Simulation summary

Task: estimate the HSE06 hybrid DFT result for ordered InTe0.5Se0.25S0.25 (P3m1).
Answer: calculated min. direct gap 0.901 eV

Task: estimate the HSE06@PBE result for ordered Ge0.5Si2.5N4 (Pm) (+0.75% equibiaxial strain in (001)).
Answer: calculated min. direct gap 5.530 eV

Task: estimate the DFT (PBEsol) result for ordered Sc0.25In0.5Al0.25N (P4mm).
Answer: calculated min. direct gap 0.759 eV

Task: estimate the LDA (VWN) result for PbHfS3 (Pnma).
Answer: calculated min. direct gap 1.332 eV

Q: What does GW (G₀W₀@PBE) give for ordered Si0.5Ge0.5 (P3m1) (pressurized to 1 GPa)?
A: The calculated min. direct gap is 1.054 eV.

Task: estimate the PBE0@PBE result for As2SiO5 (Cmc21) (on the lattice of Sb2SiO5).
Answer: calculated min. direct gap 5.476 eV

Task: estimate the DFT-LDA result for GeBr4 (P21/c) (+1.5% biaxial strain in the (001) plane).
Answer: calculated min. direct gap 2.709 eV

Task: estimate the PBE0@PBE result for ordered Mg0.75Zn0.25S (Cm).
Answer: calculated min. direct gap 4.705 eV

Task: estimate the PBE0 result for Hf2PtS2Se4 (P3m1).
Answer: calculated min. direct gap 2.414 eV

Task: estimate the HSE06@PBE result for LaBa2TaO6 (C2/m).
Answer: calculated min. direct gap 5.584 eV

Task: estimate the PBEsol0 result for ordered Mg0.75Zn0.25O (Pm-3m).
Answer: calculated min. direct gap 5.896 eV

Task: estimate the DFT-LDA result for ordered InGa0.5Al0.5O3 (R3).
Answer: calculated min. direct gap 2.225 eV

Task: estimate the GW (G₀W₀@PBE) result for SnSi2O6 (C2).
Answer: calculated min. direct gap 6.335 eV

Task: estimate the HSE06@PBE result for a sheet of WMoSe4 (-1.6% biaxial strain in its plane).
Answer: calculated min. direct gap 2.037 eV

Q: What does DFT (PBEsol) give for ordered Hg0.25Zn0.75Te (P3m1)?
A: The calculated min. direct gap is 0.379 eV.

Q: What does GW (G₀W₀@PBE) give for SrPbTi2O6 (Imm2)?
A: The calculated min. direct gap is 3.654 eV.

Task: estimate the HSE06@PBE result for a freestanding sheet of ordered MoS1.5Se0.5.
Answer: calculated min. direct gap 2.142 eV

Task: estimate the SCAN result for Na2CaOF2 (P4/mmm).
Answer: calculated min. direct gap 2.450 eV

Task: estimate the DFT (PBE) result for In3P2As (I-4m2) (remark: doubtful: the gap is so narrow that the bands may be crossed or inverted).
Answer: calculated min. direct gap 0.106 eV

Task: estimate the PBE0@PBE result for a freestanding sheet of bismuthyl iodide (+1% uniaxial strain along the shortest lattice vector).
Answer: calculated min. direct gap 3.578 eV

Q: What does PBE0 give for AgBiPCl (Pmn2_1) (uniaxial strain ∥ [100]: +0.75%)?
A: The calculated min. direct gap is 1.589 eV.

Q: What does DFT (PBE) give for a freestanding sheet of Bi3SbTe6?
A: The calculated min. direct gap is 1.150 eV.

Task: estimate the DFT (PBE) result for BaSr2Zr3O9 (P-3m1).
Answer: calculated min. direct gap 3.477 eV

Q: What does HSE06@PBE give for TlAu3O2 (P-3m1)?
A: The calculated min. direct gap is 1.889 eV.

Q: What does HSE06@PBE give for Al4N3P (Pm) (+1.5% equibiaxial strain in (001))?
A: The calculated min. direct gap is 1.426 eV.

Q: What does GW (G₀W₀@PBE) give for ordered CaZr0.5Ti0.5O3 (P4mm)?
A: The calculated min. direct gap is 4.990 eV.

Task: estimate the GW (G₀W₀@PBE) result for ordered K0.5Li0.5BiO3 (R32).
Answer: calculated min. direct gap 0.771 eV

Task: estimate the B3LYP+D3(BJ)-ATM result for LuYSc2O6 (Imm2).
Answer: calculated min. direct gap 5.390 eV

Q: What does HSE06@PBE give for BiSbSeTe2 (C2/m)?
A: The calculated min. direct gap is 0.396 eV.

Q: What does HSE06@PBE give for Ga2AlN3 (P3m1) (at 4 GPa)?
A: The calculated min. direct gap is 3.847 eV.
Measurements on Ga2AlN3 (alloy, P63mc) find a band gap of 4.09 eV (film, photoluminescence peak).

Task: estimate the HSE06@PBE result for inverse spinel magnesium gallium oxide (Imma).
Answer: calculated min. direct gap 4.394 eV

Q: What does AM05 give for lead titanium oxide (R3m) (using the BaTiO3 cell parameters)?
A: The calculated min. direct gap is 2.497 eV.